We ran PBEsol+SOC on rocksalt magnesium telluride and found that its theoretical E$_{g}$ is 0.2 eV. Measurements on MgTe (phase not stated) find a band gap of 3.49 eV.
When tetragonal yttrium niobate (under uniaxial strain of -1.5% in the [001] direction) is calculated with DD-RSH-CAM+SOC, the theoretical E$_{g}$ is 6.7 eV. As measured, unstrained YNbO4 (C2/c) has a band gap of 4.4 eV (transmittance).